First-principles data

| Formula | Symmetry | System | Functional | Remark | Result | measured |
|---|---|---|---|---|---|---|
| monoclinic Al₅Cu₂NiIr₂ | Cm, monoclinic | ε_biax = +3% in the (010) plane | HSE12s | - | theoretical bandgap 0.00 eV | - |
| Tl2InBr4Cl | I4mm | on the lattice of Cs2InBr4Cl | CAM-B3LYP | - | theoretical bandgap 6.70 eV | - |
| triclinic FeCuCl₃I | P1, triclinic | - | SevenNet-l3i5 (machine-learned potential) | not the ground state | mean atomic volume 31.7 Å³ per atom | - |
| Ag5Al4 | P63/mcm | - | PET-MAD-S 1.6 (machine-learned potential) | - | mean atomic volume 16.7 Å³ per atom | - |
| trigonal AlIn₃NAs₃ | P3m1, trigonal | ε_biax = +1.2% in the (0001) plane | PBEsol | - | strain energy E_s 2.686 meV/atom; ⟨σ_∥⟩ (tension positive) 1.509 GPa | - |
| rutile MoO2 | P42/mnm | +1.5% biaxial strain in the (110) plane | TM | - | DOS within ~0.2 eV of E_F 0.222 states/eV per atom; spin polarisation near the Fermi level 95.36 %; highest spin moment of any atom 1.843 μ_B | - |
| kesterite SnZnCu₂Se₄ | I-4, tetragonal | [100]–[001] shear strain: +1.5% | PET-OMat-S (machine-learned potential) | - | strain energy E_s 0.565 meV/atom; shear stress 0.500 GPa | - |
| 2H-NbSe₂ | P6₃/mmc, hexagonal | ε = +4.5% along [1-100], all other strain components zero | MS-B86bl | - | DOS within ~0.2 eV of E_F 0.962 states/eV per atom | - |
| monoclinic C₇H₃IN₄ | P2₁, monoclinic | at 1.5 GPa | LDA | doubtful | directionally averaged hole effective mass (harmonic mean) 1.721 mₑ | - |
| zinc blende AlN | - | - | LAK | - | theoretical bandgap 4.37 eV | band gap = 5.34 eV (zinc blende, indirect) |
| monoclinic ordered InP₀.₅As₀.₅ | Pm, monoclinic | ε_biax = +1% in the (100) plane | r2SCAN | - | lattice parameter a 7.301 Å; b-axis lattice constant 4.291 Å; unit cell dimension c 10.50 Å; theoretical density 5.083 g/cm³; mean NN distance 2.588 Å; minimum first-shell coordination distance d_min of P 2.559 Å | - |
| orthorhombic Zn₂AuCuY₄ | Pmm2, orthorhombic | lattice fixed to that of Y₄CdAuZn₂ | SOGGA | - | theoretical bandgap 0.00 eV | - |
| monoclinic ScIn₂B₂N₅ | Cm, monoclinic | lattice fixed to that of In₂AlB₂N₅ | r2SCAN | doubtful | directionally averaged hole effective mass (harmonic mean) 1.265 mₑ | - |
| Si3Sb4 | P-43m | - | SCAN | - | DOS within ~0.2 eV of E_F 0.124 states/eV per atom | - |
| hexagonal SrBa₂I₆ | P-62m, hexagonal | - | PBEsol | - | conduction-band effective mass 0.48 mₑ | - |
| rhombohedral Te | R-3, rhombohedral | at 1.5 GPa | r2SCAN+rVV10 | - | mean atomic volume 32.7 Å³ per atom | Te (P3121) at ambient pressure: volume = 33.94 Å³/atom (diffraction) |
| TaRuCu4 | F-43m | - | SevenNet-l3i5 (machine-learned potential) | - | min. optical phonon freq. at Γ (imag. as negative) 80.87 cm-1 | - |
| Cd3MgS2Te2 | R3m | - | PBEsol | - | elastic stiffness coefficient c44 12.22 GPa; ν (Hill average) 0.360; polycrystalline longitudinal sound velocity 3.687 km s⁻¹; S-wave velocity of the polycrystalline material 1.725 km s⁻¹; Debye temperature derived from elastic moduli 188.6 K | - |
| trigonal PdCr₂Se₆ | P-31m, trigonal | at 2 GPa | HSE06 | - | theoretical bandgap 0.00 eV | - |
| monoclinic MnCa₂SbO₆ | C2/m, monoclinic | [001]–[010] shear strain: +3.6% | PBEsol | not the ground state | total magnetic moment per atom 0.40 Bohr magnetons per atom | - |
| BaMoS3 | Pm-3m | - | HSE06 | - | theoretical bandgap 0.00 eV | - |
| orthorhombic Cr₂O₃ | Immm, orthorhombic | parallel (FM) spin order | PBEsol | - | total magnetic moment per atom 1.19 Bohr magnetons per atom | - |
| orthorhombic InAuCuPd | Pmmm, orthorhombic | at 3 GPa | r2SCAN | - | distance from Pd to its farthest first-shell neighbor 2.867 Å; dilatation ΔV/V -1.987 % | - |
| orthorhombic AlScCu₂Se₄ | Aem2, orthorhombic | - | PET-OMAD-S (machine-learned potential) | - | ΔE_f -0.74 eV/atom | - |
| K2GeBr6 | I4/m | - | PBEsol | - | conduction-band effective mass 0.45 mₑ | - |
| ZrAu2Al | P63/mmc | -2.4% biaxial strain in the (0001) plane, other dimensions held | r2SCAN | - | DOS within ~0.2 eV of E_F 0.518 states/eV per atom; strain energy E_s 24.71 meV/atom; ⟨σ_∥⟩ (tension positive) -9.420 GPa | - |
| cubic GaZnIr₂ | Fm-3m, cubic | - | TM | - | DOS within ~0.2 eV of E_F 0.237 states/eV per atom; Fermi-surface average of v_F 9.823 10⁵ m/s | - |
| hexagonal Ca₃P₂ | P6₃/mmc, hexagonal | - | evGW@r2SCAN | - | threshold energy for strong absorption (10 per micrometer) 3.900 eV; R(589 nm) 15.99 %; RI at 589 nm 2.333; extinction coefficient k at 589 nm 0.000; RI at 193 nm 1.913; extinction coefficient k at 193 nm 1.473 | - |
| trigonal Ge₃Si₂C | P3m1, trigonal | at 2 GPa | GFN1-xTB (tight binding) | - | mean atomic volume 19.3 Å³ per atom | - |
| rhombohedral Rh₃CoP₄S₄ | R3, rhombohedral | - | GW (G0W0 from r2SCAN) | - | theoretical bandgap 1.83 eV | - |
| triclinic C₄H₆N₄O₃S₂ | P-1, triclinic | - | rVV10 | doubtful | directionally averaged hole effective mass (harmonic mean) 5.553 mₑ | - |
| tetragonal ZrBi₂Ag₂O₄Se₂ | I4/mmm, tetragonal | ε_biax = +1.5% in the (001) plane, all other strains zero | HSE06 | doubtful | extinction coefficient k at 589 nm 0.291 | - |